Calculated properties

orthorhombic ReW3 (space group Immm), +3% uniaxial strain along [001]; MACE-MPA-0 (machine-learned potential); volume: 15.9 Å³/atom
triclinic Sb4SeTe5 (space group P1), +1% biaxial strain in the (010) plane; r2SCAN+D3(BJ); lattice constant a: 4.280 Å; lattice constant b: 7.295 Å; lattice constant c: 10.62 Å; density: 6.207 g/cm³; mean distance to the nearest neighbour: 2.953 Å; shortest distance from Se to its first shell of neighbours: 2.745 Å
tetragonal AuNaCs2Cl6 (space group I4/mmm); SevenNet-0 (machine-learned potential); volume: 33.0 Å³/atom
tetragonal In2Sc3N5 (space group I4/mmm), -2% biaxial strain in the (001) plane; PET-OMat-S (machine-learned potential); energy relative to the unstrained cell: 10.79 meV/atom; mean in-plane stress, positive in tension: -7.505 GPa
wurtzite HgTe (space group P63mc); LDA (remark: doubtful); elastic constant C44: 11.79 GPa; Poisson's ratio (Hill average): 0.367; longitudinal speed of sound in a polycrystal: 2.828 km/s; transverse speed of sound in a polycrystal: 1.298 km/s; elastic Debye temperature: 134.9 K [measured: HgTe (F-43m): Poisson's ratio = 0.344 (isotropic average of measured elastic constants), longitudinal speed of sound = 2.76 km/s (298 K), Debye temperature = 147.5 K (calorimetric, limit T to 0 K)]
hexagonal CoSe (cobalt(II) selenide) (space group P6_3/mmc), +1.5% uniaxial strain along [0001], other dimensions held; LDA; density of states within about 0.2 eV of the Fermi level: 0.964 states/eV per atom
rock-salt ZrN (space group Fm-3m), +1.6% biaxial strain in the (001) plane; PBEsol; density: 7.219 g/cm³; mean distance to the nearest neighbour: 2.263 Å; shortest distance from Zr to its first shell of neighbours: 2.263 Å; longest distance from Zr to its first shell of neighbours: 2.312 Å; strain normal to the (001) plane: -0.565 % [measured: unstrained ZrN (Fm-3m): density = 7.32 g/cm³ (theoretical density)]
tetragonal NiBe12 (space group I4/mmm); PBE; volume: 8.2 Å³/atom
cubic NiAl3N (space group Pm-3m); RPBE; bulk modulus: 137 GPa
InAlO3 (space group C2/m), +1.5% uniaxial strain along [001]; PBEsol; longest distance from Al to its first shell of neighbours: 1.808 Å; mean transverse strain: -0.446 %
AuCu3O2 (space group R-3m); PBEsol; elastic constant C33: 136.1 GPa; elastic constant C44: 5.00 GPa; Poisson's ratio (Hill average): 0.480; longitudinal speed of sound in a polycrystal: 3.971 km/s; transverse speed of sound in a polycrystal: 0.784 km/s; elastic Debye temperature: 111.5 K
Cu3In5 (space group Pm), -1.5% biaxial strain in the (001) plane; PET-OMat-S (machine-learned potential); volume: 20.5 Å³/atom
MoWS4, 2D sheet, -1.5% biaxial strain in its plane; PBEsol; mean distance to the nearest neighbour: 2.385 Å; height between the outermost atoms: 3.161 Å; shortest distance from Mo to its first shell of neighbours: 2.384 Å; longest distance from Mo to its first shell of neighbours: 2.388 Å
rhombohedral V2Ti5C2N5 (space group R3m), +1.5% biaxial strain in the (0001) plane; PBE; strain normal to the (0001) plane: -0.982 %
hexagonal iron selenide (space group P6_3/mmc), +1.5% biaxial strain in the (0001) plane, other dimensions held; PET-OMat-S (machine-learned potential); energy relative to the unstrained cell: 5.680 meV/atom; mean in-plane stress, positive in tension: 3.482 GPa
orthorhombic H2O (water) (space group C222_1); LDA; theoretical band gap: 9.64 eV [measured: H2O (ice, P63/mmc): optical gap = 7.4 eV (ultraviolet absorption edge)]